Simulation summary

At the LDA level, WSe3 (space group Cmcm) shows an atomic volume of 23.8 Å3/atom.

According to PBEsol, trigonal Co1 Cu3 Sn6 (space group P3m1) has an atomic volume of 19.6 Å3/atom.

According to r2SCAN, Hf3TiS4 (space group Fmm2) has an atomic volume of 16.6 Å3/atom.

According to PBEsol, rhombohedral Cr1 Cu1 S2 (space group R3m) has an atomic volume of 15.8 Å3/atom. In experiments on it, the volume is 16.20 Å³/atom (4 K, diffraction).

At the PBEsol level, tetragonal Al3 Mn4 Zn1 (space group I4/mmm) shows an atomic volume of 12.7 Å3/atom.

According to PBEsol, tetragonal Ag2 Ge1 Si1 Sr1 (space group I4mm) has an atomic volume of 20.2 Å3/atom.

At the PBEsol level, eta-AuSn4 (space group Ccce) shows an atomic volume of 24.9 Å3/atom. Experiment gives AuSn4 (Aea2) a volume of 24.84 Å³/atom (diffraction).

According to LDA, rhombohedral Al1 Cl6 Sc1 (space group R3) has an atomic volume of 21.9 Å3/atom.

According to HSE06, orthorhombic Ag1 Al1 Se2 (space group Pna21) has an atomic volume of 24.9 Å3/atom. Measurements on Ag1 Al1 Se2 (I-42d) find a volume of 23.83 Å³/atom (diffraction).

According to PET-OMat-S (machine-learned potential), Co9B2CSn3 (space group P-3m1) has an atomic volume of 11.5 Å3/atom.

According to HSE06, K2AuIBr4 (space group C2/m) has an atomic volume of 37.3 Å3/atom.

At the r2SCAN+D3(BJ)-ATM level, tetragonal ordered RhIn0.2Al0.8 (space group P4/mmm) shows an atomic volume of 13.8 Å3/atom.

At the HSE06 level, monoclinic Al2 As5 B2 Ga2 P1 (space group C2) shows an atomic volume of 19.1 Å3/atom.

According to HSE06, orthorhombic Ca1 Se3 Sr2 (space group Cmcm) has an atomic volume of 29.5 Å3/atom.

At the r2SCAN level, orthorhombic ordered Ta0.75Nb0.25C (space group Fmm2) shows an atomic volume of 11.5 Å3/atom.

According to r2SCAN, rhombohedral Au6 Rb2 Si1 Sn1 (space group R3m) has an atomic volume of 25.7 Å3/atom.

At the PET-MAD-S 1.6 (machine-learned potential) level, rhombohedral Au1 Rh2 Y4 (space group R-3m) shows an atomic volume of 23.5 Å3/atom.

At the PET-OMat-S (machine-learned potential) level, ZrPdGe (space group Pnma) shows an atomic volume of 17.4 Å3/atom.

At the SCAN+rVV10 level, tetragonal Ca1 Mo1 O4 (space group P4/nbm) shows an atomic volume of 12.6 Å3/atom. Experiment gives Ca1 Mo1 O4 (I41/a) a volume of 12.99 Å³/atom (298 K, diffraction).

At the PBEsol level, rhombohedral C2 Nb1 V2 (space group R-3m) shows an atomic volume of 10.9 Å3/atom.

According to r2SCAN, NpO (space group Fm-3m) has an atomic volume of 14.7 Å3/atom.

At the MACE-MPA-0 (machine-learned potential) level, tetragonal In1 Mn1 Ta2 (space group P4/mmm) shows an atomic volume of 16.8 Å3/atom.

At the HSE06 level, monoclinic Ni5 Ta1 (space group P2/m) shows an atomic volume of 11.5 Å3/atom.

According to r2SCAN, CaMg6Zn6 (space group P6/mmm) has an atomic volume of 18.6 Å3/atom.

According to r2SCAN, monoclinic La3 Mo2 N6 W1 (space group C2/m) has an atomic volume of 14.4 Å3/atom.

According to PBEsol, orthorhombic Co1 Ni3 Si4 Yb2 (space group C222) has an atomic volume of 14.3 Å3/atom.

At the PET-OMAD-S (machine-learned potential) level, Mg6Hg4SeSTe8 (space group Pm) shows an atomic volume of 32.0 Å3/atom.

According to HSE06, tetragonal Co2 Cu1 Ta3 (space group P4/mmm) has an atomic volume of 14.2 Å3/atom.

At the PET-MAD-S 1.6 (machine-learned potential) level, NbVMoSi2 (space group Cmmm) shows an atomic volume of 14.5 Å3/atom.

At the PBEsol level, tetragonal Ru4 Ti5 Zn1 (space group P4/mmm) shows an atomic volume of 14.3 Å3/atom.

According to SevenNet-l3i5 (machine-learned potential), monoclinic Bi2 Ga2 Hf1 Ni4 Ti3 (space group C2) has an atomic volume of 17.8 Å3/atom.

According to PBEsol, Cs2LiIrBr6 (space group P-3m1) has an atomic volume of 30.7 Å3/atom.